formula	symmetry	case	theory	cell volume per atom [A^3/atom]	measured
zinc-blende ZnS	F-43m	-	WC	19.1	volume 19.09 Å³/atom (diffraction)
AgMgP	Pnma, No. 62	-	CHGNet 0.3.0+D3(BJ) (machine-learned potential)	16.9	-
AlCu	R-3m	-	PBE	13.8	AlCu (C2/m): volume 14.03 Å³/atom (diffraction)
Ga2Co6Mn3Si	I4/mmm, No. 139	biaxially strained by +0.5% in the (001) plane	PBEsol	11.1	-
AgLiSb2F12	R-3m	-	PET-MAD-S 1.6 (machine-learned potential)	17.2	-
ordered In0.5Ga0.5S	P-6m2, No. 187	biaxially strained by +3% in the (0001) plane	r2SCAN+rVV10	24.9	-
NiCoRuSi6	P3m1, No. 156	biaxially strained by +1% in the (0001) plane	PET-OMat-S (machine-learned potential)	13.9	-
InAuPdBi	F-43m	-	LDA	20.2	-
GaIn2Te2Se	Immm, No. 71	at p = 2 GPa	r2SCAN	26.1	-
ordered In0.5Ga0.5Se0.5Te0.5	Fmmm, No. 69	-	PET-OMAD-S (machine-learned potential)	26.7	-
ordered Ga0.25Al0.75N	P-43m, No. 215	-	rVV10	11.0	-
ordered PbZr0.5Ti0.5O3	I4mm, No. 107	biaxially strained by -2.4% in the (001) plane	PET-MAD-S 1.6 (machine-learned potential)	13.7	-